First-principles data

Compound, Symmetry, Case, Theory, Remark, Result, observed
Al2C11Ga2O6Si11, P3m1, -, HSE06, -, calculated band gap Eg 2.42 eV, -
(20-5) Al4Cu3O8 surface, P21/c, -, r2SCAN+U, -, surface energy per unit area 1.42 J/m2, -
tetragonal CaTiO3, I4/mcm, -, r2SCANh, -, mean atomic volume 11.1 Å3/atom, "volume = 11.76 Å³/atom (298 K, diffraction)"
(0001) AgO3Ta surface, R-3, slab: large, the study of adsorption in HSE06+D4 (starting from r2SCAN's structures), -, HSE06-D4 adsorption energy of CO -0.69 eV, -
(111) Al3CTa3 surface, Fd-3m, -, r²SCAN, "on the Al side of (111), with the saddle 0.48 eV below the gas", dissociative adsorption barrier of gas-phase H2O (r2SCAN) 0.00 eV, -
MgNiPt4Zn4, Pm, -, r²SCAN, -, ρ 13.38 g/cm3; energy relative to competing phases 29 meV per atom; atomization energy per atom 4.09 eV per atom; density of states at the Fermi level 0.24 per eV per atom, -
CaHf6Li18Mg2N24Zr6, C2/m, -, HSE06, -, calculated Eg^SOC 1.99 eV, -
La2O7Si2, P21/m, -, r²SCAN, -, bulk modulus B0 101 GPa, -
CaGe2O5, Cmce, -, r²SCAN, -, magnetic moment per atom 0.00 μ_B/atom, -
Au3N4Ti6, P3m1, -, r²SCAN, -, formation energy from the elements -1.30 eV per atom, -
(10-10) Ir2P2Ra surface, P3221, -, r²SCAN, may be polar, surface energy per unit area 0.90 J/m2, -
Hf2LiN3, C2/m, -, r2SCANh, -, calculated lowest direct bandgap 1.92 eV; calculated Eg^SOC 1.53 eV; ρ 9.93 g/cm3; energy relative to competing phases 46 meV per atom, -
Cu2V2O7, P-1, -, r2SCAN+U+rVV10, the magnetic order is undecided, magnetic moment per atom 0.00 μ_B/atom, -
CdCsLiTe2, Cccm, -, r2SCAN+rVV10, -, formation energy from the elements -1.06 eV per atom, -
Cs2Ge3Pt4Si, Pnma, -, r²SCAN, -, shear modulus μ 22 GPa; tensile modulus 55 GPa, -
Ba6In4Mg19, P1, H(i), r²SCAN, -, binding energy of an extra hydrogen atom to the host lattice 0.95 eV; relaxation volume of one H interstitial -9.9 Å^3; ΔM_tot of the cell on adding one H atom -0.88 μB, -
Mg23Nd6Si, Fm-3m, -, r²SCAN, -, bulk modulus B0 42 GPa, -
GaRbS5Zn3, C2, P(S), "the study of a defect (r2SCAN, against HSE06's band edges, with one trapped carrier's self-interaction removed)", -, "E_peak of the acceptor emission 1.63 eV; defect formation energy (DFE) with EF at the center of the band gap, under defect-favoring growth conditions 1.10 eV", -
(010) O32Sb2Sn23Sr7 surface, P1, -, r²SCAN, may be polar, surface energy per unit area 0.37 J/m2, -
Ag32AuF40Li7, P4, -, r²SCAN, the magnetic order is undecided, "largest atom-resolved magnetic moment 0.52 μB; saturation magnetization 0.01 T; absolute DOS spin polarization at EF 7 %; lowest energy among non-FM spin configurations, referenced to FM 0.0 meV per magnetic atom", -
Ca2CoN3Na, Cmcm, -, r²SCAN, -, bulk modulus B0 79 GPa, -
CuNi9Te2TlZn8, I-4m2, -, r²SCAN, -, formation energy from the elements -0.21 eV per atom, -
ordered Mg0.8Cd0.2S, I4/m, -, HSE06, -, calculated lowest direct bandgap 3.28 eV; calculated Eg^SOC 3.00 eV, -
CsCuKO4P, P212121, -, HSE06, -, calculated lowest direct bandgap 4.19 eV, -